With r2SCAN meta-GGA, we obtain for hcp Sc [P6_3/mmc, No. 194] a C33 of 97.44 GPa, a C44 of 24.63 GPa, a direction-averaged ω_p of 3.799 eV, a ħω_p,ab of 3.103 eV, an intraband plasma energy for polarisation parallel to the c axis of 4.904 eV and a direction-averaged resistivity scaling figure of merit (ρ_0λ) of 9.051 10⁻¹⁶ Ω m². Experimentally, Sc (P63/mmc) has a C33 of 107 GPa (hexagonal, single crystal, 298 K) and a C44 of 27.7 GPa (295 K, measured values compiled by Hearmon).
Calculations on tetragonal MgH2 with GGA-PBEsol yield a C33 of 132.1 GPa, a C44 of 36.48 GPa, a polycrystalline Poisson's ratio ν (Hill average) of 0.239, an aggregate compressional wave velocity V_P of 8.091 km s⁻¹, a polycrystalline transverse sound velocity of 4.737 km s⁻¹ and a Debye temperature Θ_D from the average sound velocity of 725.3 K.
With GGA-PBEsol, we obtain for Ca1 Rh2 Si2 [I4/mmm, No. 139] a C33 of 208.2 GPa, a C44 of 76.59 GPa, a polycrystalline Poisson's ratio ν (Hill average) of 0.246, an aggregate compressional wave velocity V_P of 6.310 km s⁻¹, a polycrystalline transverse sound velocity of 3.664 km s⁻¹ and a Debye temperature Θ_D from the average sound velocity of 476.9 K.
Calculations on ordered In0.5Al0.5N [R3m, No. 160] (+0.5% (0001) biaxial strain) with GGA-PBEsol yield a C33 of 336.4 GPa, a C44 of 62.05 GPa, an energy difference ΔE with respect to the unstrained lattice of 0.558 meV per atom, a mean in-plane stress (negative in compression) of 1.647 GPa, a polycrystalline Poisson's ratio ν (Hill average) of 0.296 and an aggregate compressional wave velocity V_P of 6.873 km s⁻¹.
With DFT-LDA, we obtain for Rb1 S2 Y1 [R-3m, No. 166] a C33 of 92.22 GPa, a C44 of 33.01 GPa, a polycrystalline Poisson's ratio ν (Hill average) of 0.248, an aggregate compressional wave velocity V_P of 4.917 km s⁻¹, a polycrystalline transverse sound velocity of 2.846 km s⁻¹ and a Debye temperature Θ_D from the average sound velocity of 319.7 K.
Calculations on Ti2NbCN2 [I4mm] with GGA-PBEsol yield a C33 of 611.0 GPa, a C44 of 162.1 GPa, a polycrystalline Poisson's ratio ν (Hill average) of 0.226, an aggregate compressional wave velocity V_P of 9.405 km s⁻¹, a polycrystalline transverse sound velocity of 5.599 km s⁻¹ and a Debye temperature Θ_D from the average sound velocity of 858.4 K.
Calculations on Hf1 Ni2 Si2 [I4/mmm, No. 139] with GGA-PBEsol yield a C33 of 298.2 GPa, a C44 of 99.34 GPa, a polycrystalline Poisson's ratio ν (Hill average) of 0.310, an aggregate compressional wave velocity V_P of 5.842 km s⁻¹, a polycrystalline transverse sound velocity of 3.063 km s⁻¹ and a Debye temperature Θ_D from the average sound velocity of 431.2 K.
Calculations on As2 O6 Sr1 [P-31m, No. 162] with GGA-PBEsol yield a C33 of 149.8 GPa, a C44 of 47.91 GPa, a polycrystalline Poisson's ratio ν (Hill average) of 0.281, an aggregate compressional wave velocity V_P of 6.438 km s⁻¹, a polycrystalline transverse sound velocity of 3.555 km s⁻¹ and a Debye temperature Θ_D from the average sound velocity of 507.2 K.
With GGA-PBEsol, we obtain for CdZnS2 [P-4m2] (-1.2% biaxial strain in the (001) plane) a C33 of 100.4 GPa, a C44 of 33.37 GPa, an energy difference ΔE with respect to the unstrained lattice of 1.633 meV per atom, a polycrystalline Poisson's ratio ν (Hill average) of 0.353, an aggregate compressional wave velocity V_P of 4.743 km s⁻¹ and a polycrystalline transverse sound velocity of 2.262 km s⁻¹.
Calculations on F2 H1 Na1 [I4/mcm, No. 140] with GGA-PBEsol yield a C33 of 66.46 GPa, a C44 of 11.12 GPa, a polycrystalline Poisson's ratio ν (Hill average) of 0.275, an aggregate compressional wave velocity V_P of 5.045 km s⁻¹, a polycrystalline transverse sound velocity of 2.809 km s⁻¹ and a Debye temperature Θ_D from the average sound velocity of 433.7 K.
With r2SCAN meta-GGA, we obtain for Nb1 W4 [R-3m, No. 166] a C33 of 452.4 GPa, a C44 of 147.2 GPa, a direction-averaged ω_p of 7.002 eV, a ħω_p,ab of 6.973 eV, an intraband plasma energy for polarisation parallel to the c axis of 7.060 eV and a direction-averaged resistivity scaling figure of merit (ρ_0λ) of 9.583 10⁻¹⁶ Ω m².
Calculations on delafossite CuGaO2 (10 GPa) with GGA-PBEsol yield a C33 of 596.6 GPa, a C44 of 22.66 GPa and a polycrystalline Poisson's ratio ν (Hill average) of 0.367.
Calculations on ordered Mg0.5Zn0.5O [R3m, No. 160] (+1.5% (0001) biaxial strain) with GGA-PBEsol yield a C33 of 201.3 GPa, a C44 of 39.29 GPa, an energy difference ΔE with respect to the unstrained lattice of 3.447 meV per atom, a mean in-plane stress (negative in compression) of 3.685 GPa, a polycrystalline Poisson's ratio ν (Hill average) of 0.340 and an aggregate compressional wave velocity V_P of 6.552 km s⁻¹.
With GGA-PBEsol, we obtain for In1 N3 Sc2 [I4/mmm, No. 139] (under uniaxial strain of -1.2% in the [001] direction) a C33 of 380.4 GPa, a C44 of 140.2 GPa, an energy difference ΔE with respect to the unstrained lattice of 1.569 meV per atom, a tension-positive uniaxial stress of -3.524 GPa, a polycrystalline Poisson's ratio ν (Hill average) of 0.231 and an aggregate compressional wave velocity V_P of 8.065 km s⁻¹.
With GGA-PBEsol, we obtain for epsilon-Ti2N a C33 of 458.4 GPa, a C44 of 148.4 GPa, a polycrystalline Poisson's ratio ν (Hill average) of 0.258, an aggregate compressional wave velocity V_P of 8.757 km s⁻¹, a polycrystalline transverse sound velocity of 5.003 km s⁻¹ and a Debye temperature Θ_D from the average sound velocity of 722.0 K.
With GGA-PBEsol, we obtain for wurtzite BP a C33 of 465.1 GPa, a C44 of 133.9 GPa, a Γ-point frequency of the computational cell's topmost phonon branch of 806.9 cm^-1, a polycrystalline Poisson's ratio ν (Hill average) of 0.135, an aggregate compressional wave velocity V_P of 11.37 km s⁻¹ and a polycrystalline transverse sound velocity of 7.390 km s⁻¹. Experiment gives BP (F-43m) a Poisson's ratio of 0.15 (polycrystal, derived from nanoindentation modulus and X-ray bulk modulus).
Calculations on B3 In1 P4 [P-4m2, No. 115] with GGA-PBEsol yield a C33 of 257.0 GPa, a C44 of 92.27 GPa, a polycrystalline Poisson's ratio ν (Hill average) of 0.239, a Vickers hardness H_V from an empirical formula of 12.42 GPa, an aggregate compressional wave velocity V_P of 7.800 km s⁻¹ and a polycrystalline transverse sound velocity of 4.569 km s⁻¹.
Calculations on Ge1 Ru1 Si1 [P4/nmm, No. 129] with GGA-PBEsol yield a C33 of 359.3 GPa, a C44 of 60.20 GPa, a direction-averaged ω_p of 3.426 eV, a ħω_p,ab of 3.086 eV, an intraband plasma energy for polarisation parallel to the c axis of 4.022 eV and a direction-averaged resistivity scaling figure of merit (ρ_0λ) of 24.10 10⁻¹⁶ Ω m².
With GGA-PBEsol, we obtain for Ba1 Cd1 [R-3m, No. 166] a C33 of 51.49 GPa, a C44 of 12.91 GPa, a polycrystalline Poisson's ratio ν (Hill average) of 0.247, an aggregate compressional wave velocity V_P of 2.743 km s⁻¹, a polycrystalline transverse sound velocity of 1.591 km s⁻¹ and a Debye temperature Θ_D from the average sound velocity of 159.6 K.
Calculations on GaAlPSb [P3m1] with GGA-PBEsol yield a C33 of 140.0 GPa, a C44 of 28.51 GPa, a polycrystalline Poisson's ratio ν (Hill average) of 0.266, a Vickers hardness H_V from an empirical formula of 5.546 GPa, an aggregate compressional wave velocity V_P of 5.194 km s⁻¹ and a polycrystalline transverse sound velocity of 2.934 km s⁻¹.
Calculations on ordered Sc0.5In0.5N [R3m, No. 160] (+1.6% (0001) biaxial strain) with GGA-PBEsol yield a C33 of 205.8 GPa, a C44 of 39.39 GPa, an energy difference ΔE with respect to the unstrained lattice of 6.184 meV per atom, a mean in-plane stress (negative in compression) of 4.167 GPa, a polycrystalline Poisson's ratio ν (Hill average) of 0.337 and an aggregate compressional wave velocity V_P of 6.094 km s⁻¹.
With GGA-PBEsol, we obtain for xenotime YPO4 a C33 of 364.2 GPa, a C44 of 74.14 GPa, a polycrystalline Poisson's ratio ν (Hill average) of 0.310, an aggregate compressional wave velocity V_P of 7.351 km s⁻¹, a polycrystalline transverse sound velocity of 3.860 km s⁻¹ and a Debye temperature Θ_D from the average sound velocity of 563.6 K.
With GGA-PBEsol, we obtain for B1 Ga1 P2 [P-4m2, No. 115] a C33 of 228.2 GPa, a C44 of 100.7 GPa, a polycrystalline Poisson's ratio ν (Hill average) of 0.211, a Vickers hardness H_V from an empirical formula of 12.68 GPa, an aggregate compressional wave velocity V_P of 7.740 km s⁻¹ and a polycrystalline transverse sound velocity of 4.686 km s⁻¹.
Calculations on N4 Ta1 Ti2 Zr1 [P4mm, No. 99] with r2SCAN meta-GGA yield a C33 of 563.3 GPa, a C44 of 133.1 GPa, a polycrystalline Poisson's ratio ν (Hill average) of 0.257, an aggregate compressional wave velocity V_P of 7.807 km s⁻¹, a polycrystalline transverse sound velocity of 4.468 km s⁻¹ and a Debye temperature Θ_D from the average sound velocity of 675.0 K.